Q: What does MACE-MPA-0 (machine-learned potential) give for SnNi2Au in Amm2?
A: The V/N is 15.2 Å3/atom.

Q: What does GGA-PBEsol give for GaIn4PAs4 in R3m (uniaxial [0001] strain of +2.4%)?
A: The calculated bandgap energy is 0.00 eV.

Task: estimate the LDA result for AlInPt in F-43m.
Answer: lowest zone-centre optic mode frequency (negative when imaginary) 171.6 cm⁻¹

Task: estimate the GGA-PBE result for ordered Hf0.5Ti0.5O2 in C2/m (-1.2% isotropic strain within the (001) plane).
Answer: calculated E_g (direct) 3.034 eV

Q: What does GGA-PBEsol give for NbTiHfN3 in Imm2?
A: The V/N is 10.4 Å3/atom.

Task: estimate the PET-OMat-S (machine-learned potential) result for elpasolite LaLiCs2Cl6 (3 GPa).
Answer: lowest zone-centre optic mode frequency (negative when imaginary) 18.44 cm⁻¹

Q: What does GGA-PBEsol give for gamma-Si3N4 (+1% isotropic strain within the (001) plane)?
A: The V/N is 8.4 Å3/atom.
As measured, unstrained Si3N4 (P63/m) has a volume of 10.39 Å³/atom (150 K, diffraction).

Task: estimate the GGA-PBE result for ordered HgSe0.2Te0.8 in I-4.
Answer: formation energy from the elements -0.26 eV atom⁻¹

Task: estimate the GGA-PBEsol result for SnAgF6 in P-1.
Answer: density of states N(E) averaged over approximately E_F ± 0.2 eV 0.612 states/eV per atom

Q: What does GGA-PBE give for ZnNiSe2 in R-3m?
A: The a is 3.631 Å, the length of lattice vector c is 18.28 Å, the ρ is 6.732 g/cm3, the ⟨d_NN⟩ is 2.543 Å, the distance from zinc to the closest atom in its first coordination shell is 2.700 Å and the maximum distance from Zn to its first-shell neighbors is 2.700 Å.

Q: What does GFN1-xTB (tight binding) give for ordered Sn0.375Ge0.625 in P3m1 (+1% isotropic strain within the (0001) plane)?
A: The E(ε) − E(0) is 1.875 meV/atom and the avg. in-plane stress (+ = tension) is 1.088 GPa.

Task: estimate the r²SCAN result for Pt3Co2Si10 in I4/mmm.
Answer: density of states N(E) averaged over approximately E_F ± 0.4 eV 0.162 states/eV per atom

Task: estimate the PBE+U result for V3Ba2RbO10 in P4/mmm.
Answer: largest local spin magnetic moment μ_spin 0.000 Bohr magnetons

Task: estimate the GGA-PBEsol result for ordered MgS0.5Se0.5 in Cm.
Answer: average of the 4 shortest interatomic distances from the Mg site 2.509 Å

Task: estimate the PBE+D3 result for Zn5CdS5Se in P3m1.
Answer: V/N 20.8 Å3/atom

Task: estimate the GGA-PBE result for cubic perovskite ZrPbO3.
Answer: calculated E_g (direct) 2.403 eV